Formula, Space group, System, experiment, Functional, Remark, Result
Cd4ZnS3Te2, "Cm, No. 8", -, -, r2SCAN, doubtful, hole eff. mass (directional harmonic avg.) 0.295 m₀
Cs4Ca2Cl4IBr3, "Amm2, No. 38", -1% uniaxial strain along [010], -, PBEsol, -, "energy difference ΔE with respect to the unstrained lattice 0.389 meV/atom; uniaxial stress (+ tensile, − compressive) -0.297 GPa"
Rb2K2ZnBi2, "R-3m, No. 166", on the lattice of Cs2K2ZnBi2, -, PBE0, -, computed minimum direct band gap 1.635 eV
Sr2PtZn, "R3m, No. 160", -, -, PET-MAD-S 1.6 (machine-learned potential), -, E_f -0.66 eV atom⁻¹
CaNbS3, "Pm-3m, No. 221", -, -, r2SCAN, -, crystallographic density D_x 3.422 g cm⁻³; average nearest-neighbor distance 2.603 angstrom; unit cell dimension a 4.809 angstrom; average nearest-neighbor distance at the 12-coordinate Ca site 3.400 angstrom
WPd5Te, "P4/mmm, No. 123", -, -, MACE-MPA-0 (machine-learned potential), -, stiffness matrix element C44 58.16 GPa; largest normal-mode wavenumber at the simulation cell's Brillouin-zone center 204.8 cm^-1; Poisson's ratio (Hill) 0.329; longitudinal sound speed in the polycrystalline material 4.105 km s⁻¹; polycrystalline shear wave velocity 2.075 km s⁻¹; Debye temperature from elastic wave velocities 267.5 K
Ag6Si, "P4/mmm, No. 123", -, -, AM05, -, E_f 0.10 eV atom⁻¹
zinc selenide, -, started as zinc blende, volume 22.76 Å³/atom (diffraction), PET-MAD-S 1.6 (machine-learned potential), -, cell volume per atom 22.7 A^3/atom
AgCrTeF2, "P4/mmm, No. 123", spins up-up-down, -, HSE06, -, computed band gap 0.00 eV
Sc6RuTe2, "P-62m, No. 189", -2.25% uniaxial strain along [1-100], -, PBEsol, -, cell volume per atom 21.3 A^3/atom
ScTaPt4Ga2, "P-6m2, No. 187", -, -, LDA, -, DOS within ~0.2 eV of E_F 0.461 states/eV per atom
ScIr2Al, "Fm-3m, No. 225", -, -, PBEsol, -, Poisson's ratio (Hill) 0.270; longitudinal sound speed in the polycrystalline material 5.351 km s⁻¹; polycrystalline shear wave velocity 3.002 km s⁻¹; Debye temperature from elastic wave velocities 405.8 K
Pb3BeSSe3, Cm, -, -, r2SCAN, -, electron effective mass m* 0.43 m₀
Nb8Re, I4/mmm, -, -, PBEsol, -, frequency of the lowest Γ-point optical mode (negative values denote imaginary frequencies) 106.2 cm^-1
HfZrTiPtS8, P2/m, -, -, r²SCAN+rVV10, -, crystallographic density D_x 5.108 g cm⁻³; average nearest-neighbor distance 2.449 angstrom; unit cell dimension a 6.065 angstrom; length of lattice vector b 3.568 angstrom; c 11.55 angstrom; β (conventional cell) 90.72 degrees
WRhNi2, "I4/mmm, No. 139", -1.5% biaxial strain in the (100) plane, -, PBEsol, -, cell volume per atom 12.2 A^3/atom
AuAg4, "I4/mmm, No. 139", -, -, r2SCAN, -, stiffness matrix element C33 136.6 GPa; stiffness matrix element C44 42.02 GPa; Poisson's ratio (Hill) 0.378; longitudinal sound speed in the polycrystalline material 3.555 km s⁻¹; polycrystalline shear wave velocity 1.574 km s⁻¹; Debye temperature from elastic wave velocities 204.5 K
Ba2SnBi5, "I4mm, No. 107", -, -, HISS, -, DOS within ~0.2 eV of E_F 0.372 states/eV per atom
Ga3PO7, R3m, -, "volume 10.98 Å³/atom (293 K, diffraction)", PBEsol, -, cell volume per atom 11.1 A^3/atom
Bi6S2Te7, "C2/m, No. 12", -4.5% biaxial strain in the (100) plane, -, r²SCAN+D3(BJ), -, crystallographic density D_x 7.301 g cm⁻³; average nearest-neighbor distance 2.945 angstrom; shortest Bi–neighbor distance in the first coordination shell 2.733 angstrom; d_max from Bi to its first coordination shell 3.262 angstrom; out-of-plane strain normal to (100) 10.72 %
elpasolite cesium sodium scandium chloride, -, -, -, LDA, -, computed minimum direct band gap 3.886 eV
Sr2Y2CuAgO8, "Amm2, No. 38", -, -, PBEsol, -, E_f -2.17 eV atom⁻¹
Pt7Cu, "Fm-3m, No. 225", +2% uniaxial strain along [111], -, LDA, -, DOS within ~0.2 eV of E_F 1.242 states/eV per atom
Fe3Cu2, "R-3m, No. 166", -, -, MACE-MPA-0 (machine-learned potential), not the ground state, stiffness matrix element C44 28.77 GPa; Poisson's ratio (Hill) 0.397; longitudinal sound speed in the polycrystalline material 4.246 km s⁻¹; polycrystalline shear wave velocity 1.758 km s⁻¹; Debye temperature from elastic wave velocities 259.7 K